DFT results

According to PET-OMat-S (machine-learned potential), WSMoO9 (space group P2/m) has a lowest zone-center optical phonon frequency (negative if imaginary) of -707.6 cm-1.

According to GGA-PBEsol, orthorhombic Sn2NiPd (space group Pmc21, No. 26) (-3% [010] uniaxial strain) has a lattice parameter a of 3.859 Å, a lattice constant b of 6.033 Å, a cell length c of 6.033 Å, a calculated density of 9.519 g/cm3, a ⟨d_NN⟩ of 2.581 Å and a shortest bond length from Sn to its first coordination sphere of 2.556 Å.

At the HSE level, rhombohedral Fe2BiLaO6 (space group R3, No. 146) shows a theoretical band gap E_g of 2.43 eV. Experimentally, Fe2BiLaO6 (orthorhombic perovskite, Pnma) has a band gap of 2.17 eV (ceramic, UV-Vis-NIR diffuse reflectance).

According to SevenNet-l3i5 (machine-learned potential), trigonal ZnHgCd2Te4 (space group P3m1, No. 156) (P3m1 chemical order, 30% hetero-pairs) has a stiffness matrix element C44 of 11.30 GPa, a maximum zone-centre vibrational frequency of the computational cell of 160.7 cm-1, an energy measured from that of the P3m1 ordering with an unlike-pair fraction of 20% of -0.980 meV/atom, a Voigt-Reuss-Hill Poisson ratio ν_VRH of 0.342, a speed of sound (longitudinal, polycrystalline) of 2.969 km/s and an aggregate shear-wave velocity V_S of 1.453 km/s.

At the GGA-PBEsol level, trigonal Sn2HfO6 (space group P-3m1, No. 164) shows a theoretical smallest direct gap of 2.286 eV.

At the RPBE level, BaSrTi2O6 (space group Amm2) shows a harmonic mean of the directional hole effective masses of 1.436 m_0.

According to PET-OMat-S (machine-learned potential), hexagonal ordered Si0.5Sn0.5 (space group P63mc, No. 186) has an energy relative to the Amm2 phase of -196.4 meV/atom.

At the rev-vdW-DF2 level, orthorhombic ordered Sc0.5In0.5N (space group Amm2, No. 38) shows a m_e* of 0.38 m_0.

According to BKS (force field), stishovite (silicon(IV) oxide) (at a pressure of 1.5 GPa) has a volume of 7.6 A^3/atom. Measurements on SiO2 (P42/mnm) at ambient pressure find a volume of 7.75 Å³/atom (diffraction).

According to GGA-PBEsol, Ti2HfCN2 (space group P3m1) (-3% biaxial strain in the (11-20) plane) has a DOS near E_F (about ±0.2 eV) of 0.327 states/eV per atom, an E(ε) − E(0) of 37.01 meV/atom and a mean biaxial stress (tension positive) of -19.89 GPa.

According to GGA-PBEsol, hexagonal GaInBi2O6 (space group P-6m2, No. 187) has an E_f of -1.47 eV atom⁻¹.

According to r²SCAN, hexagonal NbTa2P3 (space group P-62m, No. 189) has a DOS near E_F (about ±0.2 eV) of 0.337 states/eV per atom.

According to GGA-PBE, orthorhombic Ni6Cr2P3 (space group Pmmn, No. 59) has a largest on-site spin moment of 1.800 Bohr magnetons.

At the r²SCAN level, B2 FeCo shows a net spin moment of 2.37 Bohr magnetons per atom. In the lab, it shows a saturation moment per atom of 2.4 μB (nearly complete atomic order).

According to GGA-PBEsol, hexagonal ordered Sn0.5Ge0.5 (space group P63mc, No. 186) (remark: doubtful: it includes the strain energy of another functional's geometry) has an energy relative to the R-3m phase of -46.48 meV/atom.

At the LDA level, rhombohedral LaAlO3 (space group R-3c) shows an E_f of -3.66 eV atom⁻¹. In the lab, it shows a formation enthalpy of -3588 kJ/mol for La2Al2O6, or -3.7185 eV/atom (298 K).